How well do first-principles methods describe C3H10Cl2N2 (P21/c)?

Volume: measured: 9.76 Å³/atom (173 K, diffraction) | calculated: r2SCAN+rVV10 9.28 Å³/atom